When NiMgF6 (R-3) is calculated with r²SCAN, the atomic volume is 11 Å3/atom.

When A-site-ordered perovskite BaLaCo2O6 (P4/mmm) is calculated with r²SCAN+U, the atomic volume is 12 Å3/atom.

We ran r²SCAN+rVV10 on Mg4AsCl5 (Cmmm) and found that its atomic volume is 21 Å3/atom.

We ran r²SCAN on SnBaAs2O6 (R-3m) and found that its atomic volume is 15 Å3/atom.

When CoThP (I4_1md) is calculated with r²SCAN, the atomic volume is 18 Å3/atom.

When La3Ni4I (P-6m2) is calculated with r²SCAN+rVV10, the atomic volume is 23 Å3/atom.

When Al6MgSi3C6O4 (C2) is calculated with r²SCAN, the atomic volume is 11 Å3/atom.

We ran r²SCAN on LaIn (I4/mmm) and found that its atomic volume is 30 Å3/atom.

We ran r²SCAN+rVV10 on AgCu3Cl4 (P-43m) and found that its atomic volume is 20 Å3/atom.

When VNaRb2O4 (P2_1/m) is calculated with r²SCAN, the atomic volume is 18 Å3/atom.

We ran r²SCAN+rVV10 on CaLaNi4 (F-43m) and found that its atomic volume is 15 Å3/atom.

When Pt3TcB (P-3m1) is calculated with r²SCAN, the atomic volume is 13 Å3/atom.

We ran PBE on RuLu2 (I4/mcm) and found that its atomic volume is 23 Å3/atom.

We ran r²SCAN on InTi2N MAX phase and found that its atomic volume is 14 Å3/atom.

When Cs2Ag2SnS4 (Pccm) is calculated with r²SCAN, the atomic volume is 30 Å3/atom.

We ran r²SCAN+U on NiPbO3 (R3c) and found that its atomic volume is 12 Å3/atom.

When NpAs2 (P4/nmm) is calculated with r²SCAN, the atomic volume is 22 Å3/atom. In the lab, NpAs2 (P4/nmm) shows a volume of 20.95 Å³/atom (diffraction).

We ran r²SCAN on Sn2Cu7S8 (Pm) and found that its atomic volume is 19 Å3/atom.

When Nb5SiSb2 (I4/mcm) is calculated with r²SCAN, the atomic volume is 18 Å3/atom.

When Pb2OS (P4/nmm) is calculated with HSE06+D3, the atomic volume is 23 Å3/atom.

When Ruddlesden-Popper Zn2K3F7 is calculated with r²SCAN, the atomic volume is 14 Å3/atom. Measurements on it find a volume of 14.60 Å³/atom (diffraction).

When BaCu2MnO6 (R-3) is calculated with r²SCAN+U, the atomic volume is 14 Å3/atom.

We ran r²SCAN on Sr2KBr5 (I4/mcm) and found that its atomic volume is 32 Å3/atom.

When Ba(OH)Br (Pnma) is calculated with r²SCAN+rVV10, the atomic volume is 21 Å3/atom.